DFT results

- orthorhombic Zr<sub>4</sub>Ti<sub>2</sub>BSb<sub>2</sub> (Amm2): TM (remark: doubtful: it includes the strain energy of another functional's geometry) mixing energy relative to Ti<sub>6</sub>BSb<sub>2</sub> and Zr<sub>6</sub>BSb<sub>2</sub> in the P-62m structure -20.34 meV atom⁻¹
- hcp Ba (P63/mmc), neutral He interstitial, 36-atom cell, from the pure elements: r²SCAN+D3(BJ) (remark: doubtful: it includes the strain energy of another functional's geometry) formation energy E<sub>f</sub> 0.7 eV
- orthorhombic ZrPt<sub>4</sub>HgAu<sub>3</sub> (Fmm2): MACE-MPA-0 (machine-learned potential) V/N 17 A^3/atom
- triclinic BiSb<sub>5</sub>Se<sub>6</sub>Te<sub>3</sub> (P1), neutral point defect Vac<sub>Se</sub> (site 6 of 6), 30-site supercell, all Δμ = 0 relative to the elemental phases: r²SCAN+D3(BJ) formation energy E<sub>f</sub> 1.6 eV
- monoclinic Ca<sub>2</sub>Ag<sub>2</sub>Al<sub>3</sub> (C2/m), point defect Zn<sub>Ag</sub>, substituted fraction x = 1/12: HSE06 N(E) within ~0.4 eV of E<sub>F</sub> 0.365 states/eV per atom
- tetragonal NiAlNO (P4/nmm): PBEsol C33 210.3 GPa, C44 27.04 GPa, ν<sub>VRH</sub> 0.365, longitudinal wave speed c<sub>L</sub> in a polycrystal 7.662 km/s, speed of sound (shear waves, polycrystal) 3.529 km/s, θ<sub>D</sub>^el 542.0 K
- trigonal Ba<sub>3</sub>CaRu<sub>2</sub>O<sub>9</sub> (P-3m1), point defect Fe<sub>Ru</sub>, dopant: Fe, 25%: PBEsol N(E) within ~0.4 eV of E<sub>F</sub> 0.275 states/eV per atom, net spin magnetic moment per cell 0.009 μB, maximum local spin moment 1.994 μB
- rhombohedral BaPb<sub>3</sub> (0001) surface (R-3m), t<sub>film</sub> = 14.3 Å: LDA calculated band-gap energy 0.0 eV; vs observed: bulk BaPb3 (R-3m): band gap 0 eV (a metal, no gap)
- orthorhombic KNaPdS<sub>2</sub> (Cmc2<sub>1</sub>): PET-OMAD-S (machine-learned potential) K<sub>0</sub> 37 GPa
- tetragonal KReO<sub>4</sub> (potassium perrhenate) (I4<sub>1</sub>/a): HSE06 calculated width of the largest electronic gap close to E<sub>F</sub> 5.673 eV, calculated energy separation between the highest filled and lowest empty states 5.673 eV
- Au<sub>2</sub>InSn, (100) film, t<sub>film</sub> ≈ 8 Å, surface ∥ parent {11-20}_hex, Sb replacing the outermost In: BEEF-vdW work function 4.7 eV
- monoclinic Zr<sub>4</sub>VCN<sub>4</sub> (Cm), point defect Sn<sub>Zr</sub> (site 4 of 4), substituted fraction x = 1/12: r²SCAN substitution energy 6.6 eV
- orthorhombic La<sub>2</sub>Pd<sub>4</sub>Ga<sub>3</sub>Si (C222), neutral point defect Si<sub>Ga</sub> (4-fold site), 30-atom supercell: r²SCAN+rVV10 N(E) within ~0.4 eV of E<sub>F</sub> 0.536 states/eV per atom
- monoclinic CoAlSi (P2<sub>1</sub>/m), neutral point defect Si<sub>Co</sub>, 36-atom supercell: r²SCAN+rVV10 N(E) within ~0.4 eV of E<sub>F</sub> 0.395 states/eV per atom
- hexagonal Zr<sub>4</sub>GaSnC<sub>2</sub> (P-6m2), neutral point defect Zr<sub>Ga</sub>, 32-atom supercell: r²SCAN (remark: doubtful: the result may have an error that comes from the set-up or the analysis) mean outward NN displacement Δr around the defect 0.027 Å
- LaAgPb (P63mc), (11-20) surface, 4.9 Å film: r²SCAN surface energy 0.9 J/m²
- rhombohedral CoNiCu<sub>3</sub> (R3m): r²SCAN N(E) within ~0.2 eV of E<sub>F</sub> 0.552 states/eV per atom, near-E<sub>F</sub> spin polarization -40.90 %, maximum local spin moment 1.924 μB
- scheelite scandium vanadate (001) surface, t<sub>film</sub> = 10.5 Å: HSE06 IP 8.9 eV
- NiPS (Pca21): MACE-MPA-0 (machine-learned potential) V/N 14 A^3/atom; vs observed: NiPS (P213): volume 14.16 Å³/atom (diffraction)
- hexagonal Zr<sub>4</sub>GaN<sub>2</sub>S (P-6m2): optB88-vdW N(E) within ~0.4 eV of E<sub>F</sub> 0.410 states/eV per atom
- triclinic NiCO<sub>5</sub> (P1): HSE06 (remark: doubtful: the run may have ended in a false, metastable or unconverged electronic or spin state) maximum local spin moment 1.627 μB, hole conductivity effective mass (directional harmonic mean) 2.689 m₀
- Hf<sub>2</sub>Zn<sub>3</sub>, (001) film, ~8 Å thick, outermost Zn replaced by Hg: PBEsol N(E) within ~0.2 eV of E<sub>F</sub> 0.880 states/eV per atom
- tetragonal SrRuO<sub>3</sub> (SRO) (I4/mcm), point defect Y<sub>Ru</sub>, substituted fraction x = 1/8: PBEsol (remark: doubtful) N(E) within ~0.4 eV of E<sub>F</sub> 0.498 states/eV per atom, near-E<sub>F</sub> spin polarization -7.57 %, net spin magnetic moment per cell 9.971 μB, maximum local spin moment 1.277 μB
- monoclinic Hf<sub>2</sub>ZrNi<sub>2</sub>Si<sub>3</sub> (C2/m), point defect Pd<sub>Ni</sub> (site 1 of 2), substituted fraction x = 1/12: r²SCAN a-axis length 9.878 Å, lattice constant b 3.845 Å, unit cell dimension c 12.92 Å, average bond length at the dopant site (4 nearest neighbors) 2.416 Å, relative change in volume per atom 0.761 %